Computed values

When Nb2O8TaW (#35) is calculated with RPBE, the DOS within ~0.4 eV of EF is 0.405 states/eV per atom.

We ran revPBE on As2GaO8Sc (#81) (on the lattice of ScGaP2O8) and found that its computed direct band gap is 4.065 eV.

We ran rev-vdW-DF2 on GeIrNiSi (#6) (-1.5% biaxial strain in the (001) plane) and found that its DOS within ~0.2 eV of EF is 0.354 states/eV per atom, its E_strain is 5.608 meV per atom and its mean biaxial stress (tension positive) is -4.252 GPa.

We ran RPBE on rutile GeO2 and found that its mean atomic volume is 10 Å^3/atom. Experiment gives it a volume of 9.26 Å³/atom (diffraction).

We ran rigid-ion Morse (force field) on O9Sr3Ti2Zr (#164) (+0.75% shear strain between [11-20] and [0001]) and found that its E_strain is 0.198 meV per atom and its shear stress is 0.661 GPa.

We ran DFT-LDA on MnO6Pb2Ti (#123) (-2.4% uniaxial strain along [110]) and found that its lattice constant a is 3.816 Å, its cell length c is 7.677 Å, its density ρ is 9.111 g cm⁻³, its avg. NN distance rNN is 2.044 Å, its distance from oxygen to the closest atom in its first coordination shell is 1.861 Å and its longest O–X distance (X = first-shell neighbor) is 1.977 Å.

When GaN6Sc5 (#123) (+2% biaxial strain in the (001) plane) is calculated with GGA-PBEsol, the mean atomic volume is 11 Å^3/atom.

We ran r²SCAN on L12-ordered CoNi3 and found that its bulk modulus is 225 GPa.

When ordered Ca0.5Sr0.5SnO3 (#123) is calculated with MACE-MPA-0 (machine-learned potential), the single-crystal elastic constant C44 is 70.74 GPa, the Poisson's ratio from the Hill-averaged bulk and shear moduli is 0.262, the polycrystalline longitudinal elastic wave velocity vl is 6.758 km/s, the transverse sound velocity vt of the polycrystalline aggregate is 3.840 km/s and the Debye temperature derived from elastic moduli is 531.6 K.

When a sheet of SbCl3 is calculated with GGA-PBE, the electron affinity χ is 4.5 eV.

When Au5HI4 (I4/mmm) is calculated with r2SCAN+D3(BJ), the enthalpy of formation is 0.0 eV atom⁻¹.

We ran PET-OMat-S (machine-learned potential) on CSi6Sn5 (#8) (remark: without LO-TO splitting) and found that its maximum zone-center phonon frequency (no LO-TO splitting) is 775 1/cm.

When O6SnSr2Ti (#87) (+0.8% uniaxial strain along [001]) is calculated with rigid-ion Morse (force field) (remark: doubtful), the E_strain is 0.496 meV per atom and the longitudinal stress in uniaxial tension (+) or compression (−) is 1.502 GPa.

When epsilon-Ag2O11V4 (+1.5% uniaxial strain along [001]) is calculated with GGA-PBE, the computed bandgap is 0.7 eV. When Ag2O11V4 (C2/m) is measured, the band gap is 2.1 eV (nanostructure, UV-vis absorption).

We ran GGA-PBEsol on RbBe2BO3F2 (R32) (on the lattice of CsBe2BO3F2) and found that its harmonic mean of the directional hole effective masses is 2.358 mₑ.

When AsNb (#109) is calculated with CHGNet 0.3.0 (machine-learned potential), the single-crystal elastic constant C44 is 32.59 GPa, the Poisson's ratio from the Hill-averaged bulk and shear moduli is 0.412, the polycrystalline longitudinal elastic wave velocity vl is 5.080 km/s, the transverse sound velocity vt of the polycrystalline aggregate is 1.962 km/s and the Debye temperature derived from elastic moduli is 253.4 K. In the lab, AsNb (I41md) shows a Debye temperature of 450 K (Weyl semimetal phase, single crystal, calorimetric, thermal relaxation calorimetry).